Simulation summary

rhombohedral LiAlS2 [#166]
functional: HSE
theoretical direct band gap: 3.447 eV

monoclinic BeZnPbTe3 [#9]
functional: HSE
theoretical direct band gap: 2.069 eV

rhombohedral Pb5Se4Te [#166], +1% biaxial strain in the (0001) plane
functional: TASK
theoretical direct band gap: 1.448 eV

orthorhombic KLaGe2O6 [#44]
functional: LC-ωPBE
remark: doubtful
theoretical direct band gap: 7.834 eV

monoclinic K2HgPbO4 [#10]
functional: mBJ
theoretical direct band gap: 1.577 eV

Li2AlInSe4 [I-4]
functional: SOGGA11
theoretical direct band gap: 3.120 eV

HfSn3S3Se5 [P3m1], +1.5% uniaxial strain along [11-20]
functional: HSE06+D3(BJ)
theoretical direct band gap: 1.494 eV
strain energy: 1.905 meV/atom
uniaxial stress (tension positive): 1.706 GPa

rhombohedral InGa6P7 [#160], -1% biaxial strain in the (0001) plane
functional: DSH+SOC
theoretical direct band gap: 2.210 eV

Zn5SSe4 [R3m]
functional: HSE
theoretical direct band gap: 2.390 eV
experiment: ZnS0.2Se0.8 (P63mc): band gap 2.84 eV (nanostructure, UV-vis absorption edge)

cubic MgTiRhGa [#216]
functional: SCAN
theoretical direct band gap: 1.440 eV

AgAlSTe [I212121]
functional: HSE
theoretical direct band gap: 2.117 eV

rhombohedral Sn2ZrSe6 [#148]
functional: HSE06+D3(BJ)
theoretical direct band gap: 1.016 eV